DFT results

1. tetragonal InBP2 (No. 115): GW (G0W0 from PBE) calculated smallest direct gap 1.033 eV
2. monoclinic SnTiTe4 (No. 10): LDA (VWN) calculated bandgap energy 0.0 eV
3. hexagonal Zr2NCl (No. 187): DFT-r2SCAN density of electronic states g(E) within roughly 0.2 eV on either side of the Fermi level 0.342 states/eV per atom, mean magnitude of the group velocity on the Fermi surface 4.191 10⁵ m/s
4. wurtzite MgTe (P63mc): PET-MAD-S 1.6+D3(BJ) (machine-learned potential) G_VRH 12.38 GPa, aggregate Young's modulus Y (VRH) 33.32 GPa, c11 53.34 GPa, c12 28.84 GPa, c13 24.63 GPa, c33 60.25 GPa
5. orthorhombic ordered Cd0.5Zn0.5Te (No. 31), +2% biaxial strain in the (001) plane: DFT-PBE V/N 34 Å³ per atom
6. t-zirconium dioxide: SevenNet-l3i5 (machine-learned potential) V/N 12 Å³ per atom [experiment: volume = 11.13 Å³/atom (diffraction)]
7. spinel ZnCr2S4 (Fd-3m), -1% uniaxial strain along [001]: PET-OMat-S (machine-learned potential) (remark: without LO-TO splitting) highest optical phonon frequency at Γ 370 cm-1
8. As2Se3, sheet, +2.4% uniaxial strain in its plane, at right angles to a shortest lattice vector, other dimensions held: PBE0@PBE electron affinity χ 4.1 eV
9. cubic ZrHfPb2O6 (No. 225): DFT-PBEsol density ρ 9.228 g/cm3, ⟨dNN⟩ 2.228 Å, cell parameter a 8.250 Å, average Pb-site bond length (12 nearest neighbors) 2.917 Å
10. B1 vanadium monocarbide: DFT-PBE (remark: without LO-TO splitting) highest optical phonon frequency at Γ 542 cm-1
11. trigonal AlGaAsSb (No. 156), -0.8% uniaxial strain along [0001]: DFT-PBE wavenumber of the lowest-lying optical phonon at the Brillouin zone centre (negative if imaginary) 49.36 cm-1
12. monoclinic Ga2InBN4 (No. 8), at 10 GPa: DFT-PBEsol mh* (harmonic average over directions) 0.480 mₑ
13. tetragonal NbRb3Se4 (No. 121): HSE06@PBE calculated bandgap energy 3.1 eV
14. monoclinic Ir3CoSi4 (No. 6): MACE-MPA-0 (machine-learned potential) ΔHf -0.7 eV/atom
15. monoclinic K2S2O4ClF (No. 6), -2% uniaxial strain along [100]: DFT-PBEsol E_strained − E_unstrained 1.080 meV per atom, uniaxial stress (tension positive) -0.722 GPa
16. cubic ordered Al0.75In0.25P (No. 215), +1% biaxial strain in the (001) plane, other dimensions held: HSE06@PBE calculated bandgap energy 2.4 eV
17. tetragonal GaTlSeTe (No. 99), at 2 GPa: DFT (LDA) calculated bandgap energy 0.0 eV
18. LaScO3 (P3m1): DFT-PBE (remark: without LO-TO splitting) highest optical phonon frequency at Γ 566 cm-1
19. rock-salt barium selenide (No. 225), at 1 GPa: GW (G0W0 from PBE) calculated smallest direct gap 3.150 eV [experiment: BaSe (NaCl structure, Fm-3m) at ambient pressure: smallest direct gap = 3.66 eV (2 K, at X)]
20. orthorhombic magnesium chromate (No. 63), +1% uniaxial strain along [001]: PET-OMAD-S (machine-learned potential) V/N 12 Å³ per atom [experiment: unstrained MgCrO4 (Cmcm): volume = 11.78 Å³/atom (diffraction)]
21. PbNbCSn (P3m1): DFT-PBE V/N 22 Å³ per atom
22. tetragonal PtPd (No. 123), on the lattice of NiPt: WC density of electronic states g(E) within roughly 0.2 eV on either side of the Fermi level 1.320 states/eV per atom, mean magnitude of the group velocity on the Fermi surface 4.421 10⁵ m/s
23. monoclinic ZrHfSr2O6 (No. 12): DFT-r2SCAN V/N 14 Å³ per atom
24. monoclinic Zn2CdMg3O6 (No. 8), +2% biaxial strain in the (001) plane: DFT-PBEsol calculated smallest direct gap 1.388 eV
25. monoclinic Si3CO8 (No. 5): SevenNet-0 (machine-learned potential) (remark: without LO-TO splitting) highest optical phonon frequency at Γ 1146 cm-1
26. tetragonal rutile stannic oxide, +1.5% biaxial strain in the (110) plane: WC electron band mass 0.16 mₑ [experiment: unstrained SnO2 (P42/mnm): electron mass = 0.3 m_e (density-of-states)]
27. trigonal ZnPbSe2 (No. 156): DFT (LDA) electron band mass 0.35 mₑ
28. hexagonal FeB3N4 (No. 187), at 1.5 GPa: DFT (LDA) density of electronic states g(E) within roughly 0.2 eV on either side of the Fermi level 0.164 states/eV per atom
29. trigonal ordered InSe0.75S0.25 (No. 156): PET-OMat-S+D3(BJ) (machine-learned potential) wavenumber of the lowest-lying optical phonon at the Brillouin zone centre (negative if imaginary) 10.43 cm-1
30. cubic TlO4Cl (No. 216): DFT-PBE (remark: without LO-TO splitting) highest optical phonon frequency at Γ 994 cm-1
31. hexagonal FeNaN (No. 186), -1% biaxial strain in the (10-10) plane: DFT-PBEsol V/N 12 Å³ per atom
32. MgPtMnO4 (Imma), no spin: DFT-PBEsol cell parameter a 5.347 Å, unit-cell edge length b 5.806 Å, unit-cell parameter c 10.06 Å, density ρ 7.199 g/cm3, ⟨dNN⟩ 1.945 Å